Calculated properties

compound	symmetry	case	theory	remark	result	experiment
MoTi₂	Cmcm	-	PBEsol	-	calculated band gap Eg 0.00 eV	-
ZrTa₂Si₃C₆	P3m1	-	r2SCAN-L	-	cell volume per atom 12.6 Å³ per atom	-
beryllium selenide (BeSe)	P4/nmm	-0.5% uniaxial strain parallel to [100]	rVV10	-	elastic strain energy 0.185 meV/atom; axial stress under uniaxial loading (tensile positive) -0.600 GPa	-
rhombohedral bismuth telluride	R3̄m	-	r2SCAN+D4	-	calculated band gap Eg 0.72 eV	band gap = 0.14 eV (rhombohedral, ceramic, 300 K, FTIR optical absorption)
Y₂C₃N₆	C2/m	(001) in-plane biaxial strain of +2.4%, no out-of-plane cell relaxation	r2SCAN	-	lowest zone-center optical phonon frequency (negative if imaginary) 104.5 cm^-1; average high-frequency dielectric constant 4.116; static refractive index n(0) averaged over directions 2.029	-
ordered CaMg₁.₅Zn₀.₅	R3̄m	-	PBEsol	-	ρ(300 K) 16.0 micro-ohm cm	-
rock-salt BaTe	Fm-3m	-	r2SCAN	-	a 7.066 angstrom; crystal density 4.988 g cm⁻³; mean nearest-neighbor separation 3.533 angstrom; average distance between Te and its 6 nearest neighbours 3.533 angstrom	a = 6.99 Å (powder, X-ray diffraction), density = 5.13 g/cm³ (298 K)
Fe₂V	I4/mmm	-	PBEsol	doubtful	magnetic moment 1.06 Bohr magnetons per atom	-
Ga₅InSb₆	P31m	-	PBEsol	-	formation energy per atom -0.10 eV atom⁻¹	-
BiY₃O₄Se₂	Amm2	-	revTPSS	-	average electron effective mass 0.90 m_e	-
BiSnCu	F4̄3m	at 4.5 GPa	LDA	-	cell volume per atom 22.0 Å³ per atom	-
ordered AgBTe₀.₅Se₁.₅	C2	-	PBEsol	-	formation energy per atom 0.01 eV atom⁻¹	-